DFT results

Crystal & Space group & System & Theory & Result & observed \\
\hline
In₂CoNiSn₂ & R3m, no. 160 & - & DFT-PBEsol & N(E) within ~0.2 eV of E_F 0.569 states/eV per atom & - \\
Hf2OF5 & Immm & - & SCAN+rVV10 & N(E) within ~0.2 eV of E_F 0.359 states/eV per atom & - \\
Hf₂V₂C₃N & R3̄m, no. 166 & - & r2SCAN+SOC & N(E) within ~0.2 eV of E_F 0.309 states/eV per atom & - \\
TaCo2B4 & Immm & - & DFT (r2SCAN) & N(E) within ~0.2 eV of E_F 0.246 states/eV per atom; Hill shear modulus 213.8 GPa; Young's modulus E in the Hill approximation 522.4 GPa; ν (Hill average) 0.222; polycrystalline longitudinal elastic wave velocity v_l 7.842 km/s; shear sound speed (polycrystalline) 4.689 km/s & - \\
Ti₂In₃ & P4/m, no. 83 & - & DFT-PBEsol & N(E) within ~0.2 eV of E_F 0.649 states/eV per atom; Hill shear modulus 55.06 GPa; Young's modulus E in the Hill approximation 139.2 GPa; second-order elastic constant C11 162.1 GPa; second-order elastic constant C12 63.50 GPa; second-order elastic constant C13 71.76 GPa & - \\
Pt2Mo-type VNi₂ & - & +3% shear strain between [010] and [100] & MS-PBEl & N(E) within ~0.2 eV of E_F 0.827 states/eV per atom; avg. Fermi velocity v_F 3.582 10⁵ m/s & - \\
Pt2SnSi & P21/m & - & DFT (r2SCAN) & N(E) within ~0.2 eV of E_F 0.308 states/eV per atom & - \\
Y₂MnNi₄Sb₃ & P4̄m2, no. 115 & - & hybrid DFT (HSE06) & N(E) within ~0.2 eV of E_F 0.366 states/eV per atom; spin polarization around the Fermi energy 2.91 %; largest local magnetic moment (spin contribution) 4.191 Bohr magnetons & - \\
MgZn₅ & P6̄2m, no. 189 & on the lattice of AuZn5 & vdW-DF-cx & N(E) within ~0.2 eV of E_F 0.238 states/eV per atom & - \\
MgTi₃C & Pm3̄m, no. 221 & - & DFT (LDA) & N(E) within ~0.2 eV of E_F 0.621 states/eV per atom & - \\
V₃S₅Se & P3m1, no. 156 & - & TM & N(E) within ~0.2 eV of E_F 0.381 states/eV per atom; spin polarization around the Fermi energy -54.16 %; largest local magnetic moment (spin contribution) 0.843 Bohr magnetons & - \\
Ga4NAs2P & R3m & - & revTPSS & N(E) within ~0.2 eV of E_F 0.062 states/eV per atom & - \\
NbIr₂Cu₃Al₂ & P3m1, no. 156 & - & hybrid DFT (HSE06) & N(E) within ~0.2 eV of E_F 0.332 states/eV per atom & - \\
L12 Ni₃Al & - & +1% biaxial strain in the (001) plane & DFT-PBEsol & N(E) within ~0.2 eV of E_F 0.906 states/eV per atom; avg. Fermi velocity v_F 2.365 10⁵ m/s; spin polarization around the Fermi energy -37.94 %; largest local magnetic moment (spin contribution) 0.258 Bohr magnetons; strain energy E_s 1.516 meV per atom; mean in-plane normal stress in the tension-positive convention 2.082 GPa & unstrained Ni3Al (cubic Cu3Au type (L1_2), Pm-3m): ordered moment = 0.075 μB (for Ni, magnetisation) \\
Zr₂Ti₂CN₃ & R3m, no. 160 & +1.2% uniaxial strain along [0001] & revTPSS & N(E) within ~0.2 eV of E_F 0.347 states/eV per atom & - \\
Y5AsSe4 & Immm & on the lattice of Sc5AsSe4 & AM05 & N(E) within ~0.2 eV of E_F 0.354 states/eV per atom & - \\